{"compound": "AsBiSb2Sc4", "space_group": "P2/m", "system": "under biaxial strain of -2.4% in the (001) plane", "method": "PET-OMAD-S (machine-learned potential)", "average volume per atom [Å3/atom]": 23.2}
{"compound": "PdGeS4", "space_group": "P2/m", "method": "optPBE-vdW", "average volume per atom [Å3/atom]": 20.7}
{"compound": "NaCaLaH6", "space_group": "P3", "method": "WC", "average volume per atom [Å3/atom]": 12.3}
{"compound": "Ag2CaZn2", "space_group": "I4/mmm", "method": "r2SCAN", "average volume per atom [Å3/atom]": 20.0}
{"compound": "CGe2PbSi2", "space_group": "P3m1", "system": "under biaxial strain of +3% in the (11-20) plane", "method": "mBEEF", "average volume per atom [Å3/atom]": 21.2}
{"compound": "N2Ta3", "space_group": "R-3c", "method": "r2SCAN", "average volume per atom [Å3/atom]": 12.3}
{"compound": "Ba2FeLi", "space_group": "R3m", "method": "r2SCAN", "average volume per atom [Å3/atom]": 41.4}
{"compound": "As2Cd2O7", "space_group": "C2/c", "method": "r2SCAN", "average volume per atom [Å3/atom]": 13.7, "observed": "As2Cd2O7 (C2/m): volume = 13.55 Å³/atom (293 K, diffraction)"}
{"compound": "CCsFO3Pb", "space_group": "P-6m2", "method": "PBEsol0", "average volume per atom [Å3/atom]": 17.5, "observed": "volume = 18.35 Å³/atom (293 K, diffraction)"}
{"compound": "GaMgN", "space_group": "P4/nmm", "method": "PBEsol", "average volume per atom [Å3/atom]": 12.5}
{"compound": "Au4BiCd2Sb2Sn3", "space_group": "I-42m", "method": "HSE06", "average volume per atom [Å3/atom]": 25.1}
{"compound": "C2SiTi2W", "space_group": "P63/mmc", "method": "WC", "average volume per atom [Å3/atom]": 11.8}
{"compound": "Cu4PdSr", "space_group": "F-43m", "method": "PBEsol", "average volume per atom [Å3/atom]": 15.0}
{"compound": "CaBiAlO4", "space_group": "C2/m", "method": "r2SCAN", "average volume per atom [Å3/atom]": 16.1}
{"compound": "Al2Cu3Ge", "space_group": "R-3m", "method": "LDA", "average volume per atom [Å3/atom]": 13.4}
{"compound": "AgBaSn", "space_group": "C2", "method": "BEEF-vdW", "average volume per atom [Å3/atom]": 31.4}
{"compound": "BiCa2Sb2", "space_group": "Immm", "method": "HSE06", "average volume per atom [Å3/atom]": 30.4}
{"compound": "CuGaSe2", "space_group": "P63/mmc", "method": "SevenNet-l3i5 (machine-learned potential)", "average volume per atom [Å3/atom]": 23.5, "observed": "CuGaSe2 (I-42d): volume = 21.76 Å³/atom (293 K, diffraction)"}
{"compound": "LaYO3", "space_group": "C2/m", "method": "HISS", "average volume per atom [Å3/atom]": 14.9}
{"compound": "MoN2", "space_group": "P-6m2", "system": "under biaxial strain of -3% in the (0001) plane", "method": "OFR2", "average volume per atom [Å3/atom]": 9.0}
{"compound": "Ag2O6TeZn2", "space_group": "C2/m", "method": "r2SCAN", "average volume per atom [Å3/atom]": 13.9}
{"compound": "Ba2LaO6Zr", "space_group": "C2/m", "system": "at 12 GPa", "method": "SCAN+rVV10", "average volume per atom [Å3/atom]": 15.2}
{"compound": "Ge3SbGaTe6", "space_group": "R3m", "method": "rVV10", "average volume per atom [Å3/atom]": 30.2}
{"compound": "AgAsNa2Te4", "space_group": "I-4", "method": "MACE-MPA-0 (machine-learned potential)", "average volume per atom [Å3/atom]": 32.6}
{"compound": "Hf2VMoGa2", "space_group": "P-4m2", "method": "WC", "average volume per atom [Å3/atom]": 16.8}
{"compound": "Al3BP4", "space_group": "R3m", "method": "HSE06", "average volume per atom [Å3/atom]": 18.3}
{"compound": "BaGaInPd", "space_group": "R3m", "method": "SCAN+rVV10", "average volume per atom [Å3/atom]": 26.2}
{"compound": "CdCu2SnTe4", "space_group": "I-42m", "system": "uniaxial [100] strain of +2.25%", "method": "PBEsol", "average volume per atom [Å3/atom]": 29.6}
{"compound": "ordered KLiSe0.5Te0.5", "space_group": "P4mm", "system": "uniaxial [110] strain of -2.4%", "method": "PBEsol", "average volume per atom [Å3/atom]": 26.1}
{"compound": "Nb7Cu", "space_group": "P4/mmm", "method": "GFN1-xTB (tight binding)", "average volume per atom [Å3/atom]": 18.4}
{"compound": "hexagonal B2Hf", "method": "LDA", "average volume per atom [Å3/atom]": 9.5, "observed": "volume = 9.90 Å³/atom (diffraction)"}
{"compound": "AgCsKSb", "space_group": "P21/m", "system": "under biaxial strain of -1.2% in the (001) plane", "method": "PBEsol", "average volume per atom [Å3/atom]": 36.1}